Calculated properties

hexagonal intermetallic Mg<sub>2</sub>PtGa in P6<sub>3</sub>/mmc, no. 194; DFT-r2SCAN; shear modulus 53 GPa; Young modulus 135 GPa
trigonal intermetallic Cu<sub>2</sub>Al<sub>3</sub> in P-3m1, no. 164; DFT-r2SCAN; shear modulus 65 GPa; Young modulus 165 GPa
titanium tin carbide MAX phase; DFT-r2SCAN; shear modulus 100.2 GPa; Young modulus 245 GPa [observed: shear modulus 83.9 GPa, Young's modulus 207.4 GPa]
tetragonal intermetallic AuPb<sub>3</sub> in I-42m, no. 121; DFT-r2SCAN; shear modulus 12 GPa; Young modulus 33 GPa
cubic scandium zinc nitride Sc<sub>3</sub>Zn<sub>3</sub>N in Fd-3m, no. 227; DFT-r2SCAN; shear modulus 84 GPa; Young modulus 202 GPa
NdTa3O9 in P21/m; r2SCAN+rVV10; shear modulus 94 GPa; Young modulus 233 GPa
triclinic iron vanadium molybdenum oxide FeVMoO<sub>7</sub> in P-1, no. 2; r2SCAN+U+rVV10; shear modulus 24 GPa; Young modulus 61 GPa
Ca3Mn2O7 in Cmc21; r2SCAN+U; shear modulus 87 GPa; Young modulus 222 GPa
K3SbSe3 in P213; r2SCAN+rVV10; shear modulus 10 GPa; Young modulus 24 GPa
Ti2V(PO4)3 in R3c; r2SCAN+U; shear modulus 65 GPa; Young modulus 169 GPa
hexagonal YGaO<sub>3</sub> in P6<sub>3</sub>cm, no. 185; DFT-r2SCAN; shear modulus 80 GPa; Young modulus 208 GPa
Ga2AsSe in P4/mmm; DFT-r2SCAN; shear modulus 50 GPa; Young modulus 123 GPa